Simulation summary

Task: estimate the G0W0@r2SCAN (with r2SCAN's spin-orbit coupling added) result for Bi2Pb5S8 in Cmcm, no. 63.
Answer: theoretical lowest direct G₀W₀ quasiparticle gap including SOC 0.54 eV and theoretical G0W0+SOC direct–fundamental gap difference 0.00 eV

Q: What does r2SCAN give for B20 CoSi?
A: The bulk modulus B0 is 247 GPa.
In the lab, it shows a bulk modulus of 207 GPa.

Task: estimate the r2SCAN+rVV10 result for Sn15TaTe16 in R3m.
Answer: formation energy -0.21 eV per atom

Task: estimate the r2SCAN+rVV10 result for NdSe2 in P21/c, no. 14.
Answer: shear elastic modulus 42 GPa and Young's modulus 105 GPa

Task: estimate the r2SCAN result for Ta5N6 in P63/mcm, no. 193.
Answer: bulk modulus B0 309 GPa
Experimentally, Ta5N6 (P63/mcm) has a bulk modulus of 287 GPa (powder, synchrotron XRD in a diamond anvil cell to 41 GPa).

Task: estimate the r2SCAN result for Cu72OsSi23 in P-6m2, no. 187.
Answer: ρ_calc 8.02 g cm⁻³, energy relative to competing phases 63 meV atom⁻¹, cohesive energy Ec 4.15 eV per atom and electronic density of states at the Fermi level N(EF) 0.28 per eV per atom

Task: estimate the HSE06 result for ZrNbP3O12 in R3c, no. 161.
Answer: formation energy -2.72 eV per atom

Q: What does r2SCAN+rVV10 give for TiMg4N4 in P-1, no. 2?
A: The formation energy is -1.22 eV per atom.